First-principles data

Q: What does PBEsol give for Mn7Ni (Pmmm) (remark: doubtful)?
A: The lowest optical phonon frequency at Γ (imaginary shown as negative) is 119.0 cm^-1.

Task: estimate the BLYP result for Hf$_7$W$_6$O$_{30}$ (P3, no. 143).
Answer: volume 14 A^3/atom

Task: estimate the r²SCAN+rVV10 result for Ti$_2$TaMoSe$_8$ (Cm, no. 8).
Answer: ⟨d$_{NN}$⟩ (Ta site, 6-fold coordination) 2.582 angstrom

In the lab, SnO2 (P42/mnm) shows a volume of 11.92 Å³/atom (diffraction).
Q: What does rigid-ion Morse (force field) give for SnO$_2$ (P6$_3$/mmc, no. 194)?
A: The volume is 29 A^3/atom.

Q: What does WC give for PdCu$_2$Si (P4/mmm, no. 123)?
A: The density of states within about 0.2 eV of the Fermi energy is 0.395 states/eV per atom.

Task: estimate the r²SCAN result for FeCo$_2$Pt$_4$Ni (P2/m, no. 10) (remark: doubtful: it includes the strain energy of another functional's geometry).
Answer: heat of formation -0.2 eV atom⁻¹

Task: estimate the LDA result for MgCdSe$_2$ (Amm2, no. 38) (on the lattice of MgCdTe2).
Answer: calculated E$_{gap}$ 0.7 eV

Task: estimate the MACE-MPA-0 (machine-learned potential) result for IrAuS$_4$ (P2/m, no. 10).
Answer: heat of formation -0.2 eV atom⁻¹

Q: What does HSEsol give for YLi$_2$Sn$_2$ (P4/nmm, no. 129)?
A: The calculated E$_{gap}$ is 0.0 eV.

Task: estimate the PBEsol result for Mn$_2$Ga$_3$ (P$\bar{3}$m1, no. 164) (spins ferromagnetic).
Answer: density of states within about 0.4 eV of the Fermi energy 0.701 states/eV per atom, spin polarisation of the electronic states near the Fermi level 19.26 % and maximum spin magnetic moment on a single atom 1.637 Bohr magnetons

Task: estimate the PET-MAD-S 1.6 (machine-learned potential) result for Nb3Ru5Ni4 (Pmmm) (-2% biaxial strain in the (100) plane).
Answer: strain energy per atom 11.71 meV atom⁻¹ and mean in-plane normal stress in the tension-positive convention -7.170 GPa

Experiment gives ZrCoSn (P-62m) a volume of 17.48 Å³/atom (diffraction).
Q: What does r²SCAN give for ZrCoSn (P-62m)?
A: The volume is 17 A^3/atom.

Q: What does SevenNet-0 (machine-learned potential) give for Ni$_2$Ag$_2$In$_5$Bi (P3m1, no. 156) (+3% biaxial strain in the (0001) plane, other dimensions held)?
A: The strain energy per atom is 15.05 meV atom⁻¹ and the mean in-plane normal stress in the tension-positive convention is 3.319 GPa.

When U3O8 (Amm2) is measured, the band gap is 1.89 eV (film, UV-vis spectroscopy).
Q: What does HSE12s give for U$_3$O$_8$ (Cmmm, no. 65) (started as Cmmm) (remark: doubtful)?
A: The calculated E$_{gap}$ is 2.4 eV.

Task: estimate the DD-RSH-CAM result for PtSCl$_2$ (P$\bar{1}$, no. 2) (-1.2% biaxial strain in the (100) plane).
Answer: calculated direct gap E$_g$,dir 3.536 eV

Q: What does rVV10 give for C$_{14}$H$_{16}$N$_2$O$_6$ (P$\bar{1}$, no. 2) (at 4 GPa)?
A: The calculated direct gap E$_g$,dir is 1.712 eV.